* rhombohedral GeSe (R3m): DFT-LDA theoretical band gap 0.4 eV; vs lab value: GeSe (Pnma): band gap 1.08 eV (indirect)
* Se (P3121): GGA-PBEsol theoretical band gap 0.4 eV; vs lab value: band gap 1.8 eV (grey (trigonal))
* Ga₆Te₃Se₂S, nanosheet, uniaxial strain of +6% parallel to the shortest primitive vector: PBE0 theoretical band gap 2.2 eV
* SnSi₂O₆ (C2, no. 5): DFT-LDA theoretical band gap 3.2 eV
* ordered HgSe₀.₂₅Te₀.₇₅ (R3m, no. 160), in the unit cell of Cd₄SeTe₃: GGA-PBE theoretical band gap 0.0 eV
* wurtzite MgTe: r²SCAN theoretical band gap 3.2 eV; vs lab value: band gap 3.49 eV (β, wurtzite, direct)
* PtSe₂, nanosheet, in-plane εxx = εyy = +0.75%: PBEsol+SOC theoretical band gap 1.2 eV
* ZrGeO4 (Cmmm): WC theoretical band gap 1.2 eV
* Al2PAs (R3m): r²SCAN theoretical band gap 1.7 eV
* RuCoIr₂Si₈ (P2/m, no. 10), uniaxial strain ε = +3% along [010]: GGA-PBE theoretical band gap 0.0 eV
* BiS₂ (C2/m, no. 12), ε_biax = +2% in the (001) plane, all other strains zero: PBE+D3(BJ) theoretical band gap 1.1 eV; vs lab value: BiS2 (monoclinic high-pressure phase, C2/m): band gap 1.1 eV (powder, UV-Vis-NIR spectroscopy)
* ordered GeS₀.₂₅Se₀.₇₅ (Pm, no. 6), ε_biax = +3.6% in the (001) plane, all other strains zero: HSE06@PBE theoretical band gap 1.5 eV; vs lab value: GeS0.25Se0.75 (alloy, Pnma): band gap 1.27 eV (nanostructure, diffuse reflectance)